Simulation summary

trigonal Al$_{8}$Te$_{2}$Se$_{3}$S$_{3}$ [P3m1] | PET-OMat-S+D3(BJ) (machine-learned potential) | elastic constant C44 9.64 GPa
Pb2FeAsO6 [Fm-3m], at 5 GPa | DFT (PBEsol) | volume 11.4 Å³ per atom
trigonal SnWSeTe$_{3}$ [P3m1], pressure: 1 GPa | rev-vdW-DF2 | density of states within about 0.2 eV of the Fermi level 0.389 states/eV per atom
Ga6Fe6Er [Immm, no. 71] | DFT (PBE) | formation energy -0.32 eV per atom
tetragonal Ba$_{2}$TiSnO$_{6}$ [P4/mmm], +4.5% [110] uniaxial strain | DFT (PBE) (remark: doubtful) | mean electron effective mass 0.41 electron masses
rhombohedral Bi$_{3}$SbSe$_{6}$ [R$\bar{3}$m] | GFN1-xTB (tight binding) | shear modulus (Hill average) 12.02 GPa | Young's modulus (Hill average) 31.81 GPa | elastic constant C11 67.12 GPa | elastic constant C12 26.49 GPa | elastic constant C13 18.13 GPa | elastic constant C33 32.33 GPa
monoclinic SnGe$_{2}$Se$_{3}$ [Cm], biaxially strained by +1.6% in the (001) plane | DFT (PBEsol) | volume 24.1 Å³ per atom
β-CsCl, pressure: 3 GPa | PBE+D3(BJ) (remark: without LO-TO splitting) | highest zone-center phonon frequency 136 cm⁻¹ [observed: CsCl (Pm-3m): highest zone-centre phonon = 101 cm⁻¹ (film, far-infrared transmission)]
rhombohedral Zn$_{2}$Sc$_{3}$AlO$_{8}$ [R$\bar{3}$m], biaxially strained by +1% in the (0001) plane | PET-MAD-S 1.6 (machine-learned potential) | volume 11.4 Å³ per atom
rhombohedral KBe$_{2}$BO$_{3}$F$_{2}$ [R$\bar{3}$c], +2.4% [0001] uniaxial strain | DFT (PBEsol) | mean transverse strain -0.138 %
cubic ordered Mg$_{0.75}$Cd$_{0.25}$ [Pm$\bar{3}$m], +2.4% [001] uniaxial strain | RPBE | density of states within about 0.2 eV of the Fermi level 0.424 states/eV per atom | mean Fermi velocity 10.48 10⁵ m/s | energy relative to the unstrained cell 1.956 meV/atom | uniaxial stress, positive in tension 0.924 GPa
cubic CsLiCrO$_{4}$ [F$\bar{4}$3m], biaxially strained by +3% in the (111) plane | DFT (PBE) | lattice constant a 8.341 Å | density 2.933 g/cm³ | mean distance to the nearest neighbour 1.944 Å | shortest distance from O to its first shell of neighbours 1.647 Å | longest distance from O to its first shell of neighbours 1.660 Å | strain normal to the (111) plane -1.971 %